First-principles data

* MnCu14Ge (space group P4/mmm): optB88-vdW density of electronic states g(E) within roughly 0.4 eV on either side of the Fermi level 0.389 states/eV per atom, spin polarization near EF -19.30 %, maximum site-projected spin moment 3.580 Bohr magnetons
* Ba6Bi3N2 (space group I4/mmm), under uniaxial strain of +2% in the [110] direction, other dimensions fixed: HSE06 (remark: doubtful: it relaxed to a cell whose proportions differ from the given one's by over 8%) density of electronic states g(E) within roughly 0.4 eV on either side of the Fermi level 0.583 states/eV per atom, E_strained − E_unstrained 2.283 meV per atom, σ_uniaxial (tensile > 0) 0.994 GPa
* Mn2Co3Ga (space group P-3m1): PBEsol+SOC density of electronic states g(E) within roughly 0.4 eV on either side of the Fermi level 0.723 states/eV per atom, maximum site-projected spin moment 2.650 Bohr magnetons, max. abs. orbital moment on a single atom 0.032 Bohr magnetons
* Fe4CoNi15 (space group P4/mmm), at 6 GPa: HSE06 density of electronic states g(E) within roughly 0.4 eV on either side of the Fermi level 0.222 states/eV per atom, spin polarization near EF -9.96 %, maximum site-projected spin moment 3.524 Bohr magnetons
* Ag2CuNTe4 (space group P-42c): LDA density of electronic states g(E) within roughly 0.4 eV on either side of the Fermi level 0.494 states/eV per atom
* Y5ZrZn6 (space group Immm): r2SCAN density of electronic states g(E) within roughly 0.4 eV on either side of the Fermi level 0.774 states/eV per atom
* TiIrSi (space group Pnma), under 5 GPa pressure: rSCAN density of electronic states g(E) within roughly 0.4 eV on either side of the Fermi level 0.588 states/eV per atom
* IrPt4Ni3Si4 (space group Pm): r2SCAN density of electronic states g(E) within roughly 0.4 eV on either side of the Fermi level 0.237 states/eV per atom
* SrTiNiAs2 (space group C2): PBEsol density of electronic states g(E) within roughly 0.4 eV on either side of the Fermi level 0.658 states/eV per atom, spin polarization near EF 0.14 %, maximum site-projected spin moment 0.041 Bohr magnetons, configurational energy (I-4m2 ordering taken as zero) 93.95 meV per atom
* WTa2Al8 (space group C2/m), under uniaxial strain of -3% in the [001] direction, other dimensions fixed: OFR2 density of electronic states g(E) within roughly 0.4 eV on either side of the Fermi level 0.364 states/eV per atom
* Cr2NiZn (space group P4/mmm): PBEsol+SOC density of electronic states g(E) within roughly 0.4 eV on either side of the Fermi level 0.770 states/eV per atom, maximum site-projected spin moment 1.862 Bohr magnetons, max. abs. orbital moment on a single atom 0.009 Bohr magnetons
* Mn5Au (space group Cmmm): PBEsol density of electronic states g(E) within roughly 0.4 eV on either side of the Fermi level 1.109 states/eV per atom, Hill-averaged shear modulus GH 111.3 GPa, Hill-averaged Young's modulus 264.8 GPa, highest Γ-point phonon frequency of the simulation cell 264.7 1/cm, maximum site-projected spin moment 2.748 Bohr magnetons, ν (Hill average) 0.190
* Rh2ZnPtBi8 (space group I4/mmm): r2SCAN density of electronic states g(E) within roughly 0.4 eV on either side of the Fermi level 0.347 states/eV per atom
* V2O5 (space group Pmma): WC density of electronic states g(E) within roughly 0.4 eV on either side of the Fermi level 0.175 states/eV per atom
* Cr4Ge2CN (space group P-3m1), spins alternating (11-20) planes: PBEsol density of electronic states g(E) within roughly 0.4 eV on either side of the Fermi level 0.874 states/eV per atom, maximum site-projected spin moment 1.072 Bohr magnetons, ΔE vs. ferromagnetic start -7.65 meV per Cr atom
* CoNiAgAl3 (space group I4/mmm), I4/mmm order with 80% unlike pairs: LDA density of electronic states g(E) within roughly 0.4 eV on either side of the Fermi level 0.488 states/eV per atom
* Hf3TaS2Te5Se (space group Pm), -3% (010) biaxial strain: LDA density of electronic states g(E) within roughly 0.4 eV on either side of the Fermi level 0.411 states/eV per atom
* RuCoNi2Si8 (space group R-3m): HSE06 density of electronic states g(E) within roughly 0.4 eV on either side of the Fermi level 0.208 states/eV per atom
* In4Ga3P5Bi2 (space group R3m): r2SCAN density of electronic states g(E) within roughly 0.4 eV on either side of the Fermi level 0.332 states/eV per atom
* ZrW2MoSe3S5 (space group Pm), uniaxial strain ∥ [100]: -0.5%: r2SCAN+D3(BJ) density of electronic states g(E) within roughly 0.4 eV on either side of the Fermi level 0.252 states/eV per atom, E_strained − E_unstrained 0.313 meV per atom, σ_uniaxial (tensile > 0) -0.900 GPa
* Sr2CuFeO3S (space group P4/nmm): r2SCAN density of electronic states g(E) within roughly 0.4 eV on either side of the Fermi level 0.166 states/eV per atom, spin polarization near EF -68.25 %, maximum site-projected spin moment 3.847 Bohr magnetons [measured: ordered moment = 3.42 μB (for Fe, 1.5 K, neutron powder diffraction)]
* Ti4MoGa (space group P4/mcc): r2SCAN+rVV10 density of electronic states g(E) within roughly 0.4 eV on either side of the Fermi level 1.163 states/eV per atom
* Sc2HfZr2Co2 (space group P1), +2% uniaxial strain along [100]: r2SCAN+SOC (remark: doubtful: the average over energy may be far from the value at the Fermi level itself, and can even change the other way) density of electronic states g(E) within roughly 0.4 eV on either side of the Fermi level 1.070 states/eV per atom
* Y5ScNi2Zn4 (space group C2/m), +3% equibiaxial strain in (001), other strain components zero: r2SCAN+rVV10+SOC density of electronic states g(E) within roughly 0.4 eV on either side of the Fermi level 0.670 states/eV per atom
* Ru6Cu2IrCo6 (space group Cm): r2SCAN (remark: not the ground state) density of electronic states g(E) within roughly 0.4 eV on either side of the Fermi level 0.996 states/eV per atom, spin polarization near EF -9.64 %, maximum site-projected spin moment 2.055 Bohr magnetons
* NpGa3 (space group P4/mmm): r2SCAN (remark: not the ground state) density of electronic states g(E) within roughly 0.4 eV on either side of the Fermi level 0.899 states/eV per atom, maximum site-projected spin moment 3.567 Bohr magnetons [measured: NpGa3 (Pm-3m): ordered moment = 1.5 μB (for Np, Mössbauer spectroscopy)]
* Sn6TeSe (space group Pmm2), -0.8% biaxial strain in the (010) plane: TM (remark: doubtful) density of electronic states g(E) within roughly 0.4 eV on either side of the Fermi level 0.397 states/eV per atom
* Mg4NiPtS8 (space group C2/m), uniaxial strain ∥ [100]: -0.8%: HSE06 (remark: doubtful: the average over energy may be far from the value at the Fermi level itself, and can even change the other way) density of electronic states g(E) within roughly 0.4 eV on either side of the Fermi level 0.155 states/eV per atom
* Mn3Co2PtIr2 (space group Fmm2): r2SCAN (remark: not the ground state; doubtful: the cells may be in different spin or electronic states, so their differences needn't come from the stated change) density of electronic states g(E) within roughly 0.4 eV on either side of the Fermi level 0.715 states/eV per atom, maximum site-projected spin moment 3.830 Bohr magnetons
* TiMoGe (space group Pnma): r2SCAN density of electronic states g(E) within roughly 0.4 eV on either side of the Fermi level 0.499 states/eV per atom
* ordered MoReS3.5Se0.5 (space group P3m1), under 1 GPa pressure: r2SCAN+D3(BJ) density of electronic states g(E) within roughly 0.4 eV on either side of the Fermi level 0.479 states/eV per atom
* BaSr2FeO5 (space group Immm), AFM, alternating (001) planes: PBEsol density of electronic states g(E) within roughly 0.4 eV on either side of the Fermi level 0.328 states/eV per atom, maximum site-projected spin moment 2.320 Bohr magnetons, energy relative to the ferromagnetically initialized state 5.74 meV per Fe atom